Calculated properties

Formula  Space group  System  Functional  Theoretical band gap [eV]  measured
ordered In$_{0.8}$Ga$_{0.2}$As$_{0.8}$Sb$_{0.2}$  #160  -  optB88-vdW  0.0  -
BeCdSn$_2$SbAs$_3$  #8  (001) biaxial strain, ε = -3.6%  PBEsol+D3(BJ)  0.0  -
Cr$_3$N  #182  (0001) biaxial strain, ε$_∥$ = -4.5%, ε$_⊥$ = 0  DFT-HSE06  0.0  -
FeNi$_3$Al$_4$  #123  (100) biaxial strain, ε$_∥$ = +2.4%, ε$_⊥$ = 0  rev-vdW-DF2  0.0  -
ordered Cd$_{0.6}$Zn$_{0.4}$Se$_{0.4}$Te$_{0.6}$  #160  (0001) biaxial strain, ε$_∥$ = +1.5%, ε$_⊥$ = 0  DFT-r2SCAN  0.8  -
ScTlSnBr6  P312  -1.5% uniaxial strain along [1-100]  r²SCAN+rVV10  2.6  -
Cd$_2$YSbO$_6$  #146  -  M05-2X  6.9  -
KSbS$_2$  #15  under uniaxial strain of +1.5% in the [010] direction  DFT-HSE06  2.3  unstrained KSbS2 (C2/c): band gap 1.67 eV (polycrystal, 300 K, database entry flagged as not calculated)
ordered ZnSi$_{0.5}$Ge$_{0.5}$Se$_3$  #146  under uniaxial strain of -0.75% in the [0001] direction  HSE06+D3(BJ)  1.0  -
Zn$_2$Si  #225  (001) biaxial strain, ε = +1%  OFR2  0.0  -
Ga$_2$NP  #160  under uniaxial strain of +1% in the [1$\bar{1}$00] direction  HISS  0.0  -
CaLi2  Fd-3m  on the lattice of CaAl2  HSE12s  0.0  -
ordered Mg$_{0.5}$Zn$_{0.5}$O  #129  -  PBEsol+U  2.4  Mg0.5Zn0.5O (alloy): band gap 4.5 eV (film, metastable solid solution)
Lu$_2$PbI$_2$  #166  (0001) biaxial strain, ε = -0.75%  r²SCAN+D3(BJ)  0.2  -
TaNb$_5$As$_2$P$_4$  #44  (001) biaxial strain, ε$_∥$ = -3%, ε$_⊥$ = 0  DFT-PBEsol  0.0  -
ZnN  #216  at the lattice parameters of CoN  DFT-PBEsol  0.0  -
MgZn$_2$O$_3$  #156  at a pressure of 20 GPa  vdW-DF-C09  1.6  MgZn2O3 (alloy, P63mc): band gap 3.99 eV (film, optical transmission)
WMo5  Cmmm  -  DFT-HSE06  0.0  -
LaLuCu$_2$O$_2$Se$_2$  #99  under uniaxial strain of -1.6% in the [100] direction  PBEsol+D3(BJ)  0.9  -
WAlO4  C2/m  -  DFT-HSE06  2.3  -
ordered In$_{0.5}$Ga$_{0.5}$S$_{0.75}$Se$_{0.25}$  #8  (100) biaxial strain, ε = +2%  HISS  1.8  -
AlN  P42/mnm  -3% uniaxial strain along [110]  DFT (LDA)  3.9  unstrained AlN (hexagonal): band gap 6.2 eV (300 K, direct)
ordered ScP$_{0.25}$As$_{0.75}$  #65  under uniaxial strain of +3% in the [010] direction  DFT-r2SCAN  0.0  -
B$_5$P$_3$AsSb  #160  [1$\bar{1}$00], [0001] shear strain component = +3.6%  PBE0  1.2  -